First-principles data

[PBEsol] Ta3W5 (space group Im-3m, cubic): compression modulus = 281 GPa
[MACE-MPA-0 (machine-learned potential)] In5PSb4 (space group R3m, rhombohedral): compression modulus = 44 GPa
[PBEsol] Zr2Ni2Si (space group Immm, orthorhombic): volume per atom = 15.1 A^3/atom
[PBE0] ZrSSe (space group P21/m): theoretical minimum direct band gap = 2.227 eV
[PBEsol] GaAl2P2Sb (space group I-4m2, tetragonal): E_f = -0.30 eV atom⁻¹
[HSE06] Heusler FeCo2Ge (space group Fm-3m), +0.8% uniaxial strain along [111]: magnetization M = 1.50 Bohr magnetons per atom; vs measured: unstrained FeCo2Ge (full-Heusler, Fm-3m): saturation moment per atom 1.385 μB
[MACE-MPA-0 (machine-learned potential)] Ta2GeP (space group Pc, monoclinic): Voigt–Reuss–Hill shear modulus = 92.38 GPa, Hill-averaged Young's modulus = 235.9 GPa, ω_max(Γ) of the simulation cell = 293.8 1/cm, ν_VRH = 0.277, polycrystalline longitudinal sound velocity = 5.073 km/s, S-wave velocity of the polycrystalline material = 2.819 km/s
[r2SCAN+rVV10] Ga2Si2O7 (space group Fd-3m, cubic): hole conductivity effective mass (directional harmonic mean) = 1.488 m₀
[HSE06] In2Al2N3P (space group Cm), +0.5% uniaxial strain along [001]: volume per atom = 15.0 A^3/atom
[r2SCAN+D3(BJ)] InGeTe3 (space group P-31m, trigonal) (remark: doubtful): effective mass of electrons = 0.39 m₀
[PET-MAD-S 1.6+D3(BJ) (machine-learned potential)] Mg2VN3 (space group C2/c): E_f = -1.21 eV atom⁻¹
[PET-OMAD-S (machine-learned potential)] Sc4TiVNi6 (space group C2/m, monoclinic), pressure: 5 GPa: lowest Γ-point phonon frequency excluding acoustic modes (imaginary reported as negative) = 54.82 1/cm
[PBEsol] Al4N3P (space group P3m1, trigonal), in the Ga4N3P lattice: theoretical VBM–CBM gap = 0.00 eV
[SevenNet-l3i5 (machine-learned potential)] CuAgIn4 (space group P4/mmm, tetragonal): Voigt–Reuss–Hill shear modulus = 9.30 GPa, Hill-averaged Young's modulus = 26.24 GPa, single-crystal elastic constant C11 = 64.00 GPa, single-crystal elastic constant C12 = 43.12 GPa, single-crystal elastic constant C13 = 41.98 GPa, single-crystal elastic constant C33 = 58.55 GPa
[r2SCAN] FrNa2I2Br (space group Cm, monoclinic): density ρ = 4.297 g/cm^3, average distance from each atom to its closest neighbor = 3.251 angstrom, unit-cell parameter a = 25.66 angstrom, unit-cell parameter b = 4.695 angstrom, unit-cell parameter c = 8.155 angstrom, lattice angle β of the conventional cell = 108.5 deg
[PET-OMat-S (machine-learned potential)] Ba2Cu3AgO4 (space group C2/m, monoclinic), pressure: 3 GPa: volume per atom = 16.8 A^3/atom
[optB88-vdW] MgFe2O3 (space group C2/m), at 1.5 GPa (remark: not the ground state): DOS within ~0.4 eV of EF = 0.665 states/eV per atom, highest spin moment of any atom = 3.396 Bohr magnetons
[optB88-vdW] TiRh2Ga (space group P4/mmm, tetragonal): DOS within ~0.2 eV of EF = 0.690 states/eV per atom, ⟨vF⟩ = 3.862 10⁵ m/s
[PET-OMat-S (machine-learned potential)] BaSb2Al2O7 (space group R32, rhombohedral), -2.4% axial strain in the [11-20] direction: energy difference ΔE with respect to the unstrained lattice = 2.679 meV per atom, uniaxial stress (tension positive) = -1.929 GPa
[PBEsol] ScS (space group P63/mmc): volume per atom = 17.4 A^3/atom; vs measured: ScS (Fm-3m): volume 17.23 Å³/atom (diffraction)
[MACE-MPA-0 (machine-learned potential)] GaAl4PSb4 (space group R3m, rhombohedral), biaxially strained by +3% in the (0001) plane: lowest Γ-point phonon frequency excluding acoustic modes (imaginary reported as negative) = 37.01 1/cm
[evGW0@r2SCAN] Rb2TiBr6 (space group I4/m, tetragonal), in the Rb2ZrBr6 lattice: theoretical minimum direct band gap = 4.385 eV
[r2SCAN] OsFeP4 (space group P2/m, monoclinic): ω_max(Γ) of the simulation cell = 511.8 1/cm
[HSE06] TiSnO4 (space group I-4m2, tetragonal), biaxially strained by +3% in the (001) plane: theoretical VBM–CBM gap = 3.74 eV